Simulation summary

[GGA-PBE] B2AlP2As (P3m1): mean atomic volume = 15.4 Å³ per atom
[PBE+D4] SrO (P4/nmm): mean atomic volume = 17.5 Å³ per atom; vs expt.: SrO (Fm-3m): volume 14.99 Å³/atom (diffraction)
[GGA-PBEsol] ZrRuCo5Ge6 (Cmm2), under biaxial strain of +3% in the (010) plane: mean atomic volume = 13.7 Å³ per atom
[GGA-PBE] CdZnSeTe (P3m1), under biaxial strain of -0.5% in the (0001) plane: mean atomic volume = 29.9 Å³ per atom
[GGA-PBEsol] Ti4C3 (R3m), ε_[0001] = +2%, uniaxial: density of states within about 0.2 eV of the Fermi energy = 0.393 states/eV per atom, strain energy = 3.634 meV per atom, uniaxial stress (tension positive) = 5.243 GPa
[GGA-PBE] TiCr3O6 (R3): mean atomic volume = 10.0 Å³ per atom
[SevenNet-l3i5 (machine-learned potential)] PbPtCl6 (R-3m) (remark: doubtful: it relaxed to a cell whose proportions differ from the given one's by over 8%): bulk modulus K = 15 GPa
[r²SCAN] CoCu (Pm-3m): magnetic moment = 0.87 μB/atom
[MACE-MPA-0 (machine-learned potential)] Sr2HgOsO6 (Fm-3m) (remark: without LO-TO splitting): maximum zone-center phonon frequency (no LO-TO splitting) = 770 cm^-1
[GW (G0W0 from PBE)] HfPtS2Se2 (Pm), ε_[010] = -1%, uniaxial: theoretical bandgap energy = 1.09 eV
[GGA-PBEsol] Ba2PbTiO6 (Fm-3m): minimum optical phonon frequency ω_min at the Γ point (imaginary modes negative) = 45.83 cm^-1, average high-frequency dielectric constant = 6.140, long-wavelength index of refraction (isotropic average) = 2.478, birefringence Δn (ne − no) = 0.000
[GGA-PBE] Sr2TiPbO6 (Amm2): ε(0) = 48.3
[PET-OMAD-S (machine-learned potential)] Ta2O5 (Cmmm), ε_[010] = -1%, uniaxial: mean atomic volume = 13.7 Å³ per atom; vs expt.: unstrained Ta2O5 (Pmmm): volume 12.73 Å³/atom (diffraction)
[r²SCAN] LuPd2Si2 (I4/mmm): density of states within about 0.2 eV of the Fermi energy = 0.460 states/eV per atom
[GGA-PBE] Hf3ZrO8 (I-42m), +1.5% biaxial strain in the (100) plane: cell length c = 10.66 Å, ρ = 8.954 g/cc, avg. NN distance rNN = 2.075 Å, shortest Zr nearest-neighbour distance = 2.077 Å, distance from Zr to its farthest first-shell neighbor = 2.077 Å, out-of-plane strain normal to (100) = -0.590 %
[HSE06@PBE] Rb3NbO8 (I-42m): theoretical minimum vertical band gap = 5.293 eV
[RPBE] Hf2ZrSnO8 (R3m): theoretical minimum vertical band gap = 3.132 eV
[PBE0] ZrSiC2 (P63mc): theoretical bandgap energy = 2.20 eV
[GGA-PBE] AuCu3Sn4 (P-6m2): density of states within about 0.4 eV of the Fermi energy = 0.337 states/eV per atom
[GGA-PBEsol] LaCrGe3 (P63/mmc): formation energy = -0.51 eV/atom
[EAM (force field)] L12 Pt3Ag (Pm-3m), under biaxial strain of +0.5% in the (110) plane: strain energy = 0.749 meV per atom, mean biaxial stress (tension positive) = 1.582 GPa
[r²SCAN] NbTi5C2N2 (C2): density of states within about 0.2 eV of the Fermi energy = 0.581 states/eV per atom
[GGA-PBE] CaCrCl5 (C2/c): theoretical bandgap energy = 0.69 eV
[GGA-PBEsol] Ni3Cu3Sn2 (R3m), at p = 10 GPa: volumetric strain = -5.274 %